Computed values

compound & symmetry & case & expt. & method & remark & result \\
\hline
Mg$_{3}$Y$_{3}$IrZn$_{2}$ & P31m & neutral C interstitial, 27-site supercell & - & r2SCAN+SOC & - & density of states within about 0.4 eV of the Fermi level 0.749 states/eV per atom \\
TiSnPt2Se8 & - & sheet & - & GGA-PBEsol & - & ionization potential 5.21 eV \\
WPt5 & R32 & (10-10) surface, 6.9 Å film & - & HSE & - & calculated band gap 0.00 eV \\
rhombohedral perovskite LaCuO$_{3}$ & - & Hg atom occupying a Cu lattice site, substitution level 1/8 & - & r2SCAN+SOC & - & density of states within about 0.4 eV of the Fermi level 0.250 states/eV per atom \\
NbPdZn$_{2}$ & - & (110)-oriented slab, roughly 8 angstroms thick, using the ordered phase's crystallographic axes, outermost niobium atoms replaced by tantalum & - & BLYP & - & density of states within about 0.2 eV of the Fermi level 0.682 states/eV per atom \\
Tb$_{3}$Mn$_{3}$Ga$_{2}$Si & P31m & - & - & PBEsol+SOC & - & density of states within about 0.4 eV of the Fermi level 2.622 states/eV per atom; largest spin moment on one atom 5.735 μB; largest orbital moment on one atom, in size 1.485 μB \\
Sr$_{2}$SnO$_{4}$ & Cmce & Ba atom occupying a Sr lattice site, substitution level 1/8 & undoped Sr2SnO4 (Cmce): optical gap = 4.6 eV (roughly, at an unstated temperature, by optical absorption) & HSE & - & calculated widest gap near the Fermi level 4.571 eV; calculated gap between filled and empty levels 4.571 eV \\
(010) ordered Rb$_{0.6}$Li$_{0.4}$I surface & Immm & 9.1 Å thick film & - & HSE & - & electron affinity 1.79 eV \\
(10-10) BaPt$_{3}$ surface & R-3m & 6.6 Å thick film & - & HSE & doubtful: it includes the strain energy of another functional's geometry & surface energy 1.40 J/m2 \\
MnGa4 & R-3m & - & MnGa4 (cubic PtHg4 type, Im-3m): ordered moment = 0.8 μB (for Mn, 1.5 K, neutron powder diffraction) & optPBE-vdW & - & density of states within about 0.4 eV of the Fermi level 0.399 states/eV per atom; largest spin moment on one atom 1.040 μB \\
SrZnO2 & Pnma & (010) surface, 6.6 Å film & - & GGA-PBEsol & - & electron affinity 3.24 eV \\
PdSnSe$_{4}$ & P2/m & free-standing 2D crystal, thickness 1 layer & - & r2SCAN+rVV10 & - & ionization potential 5.92 eV \\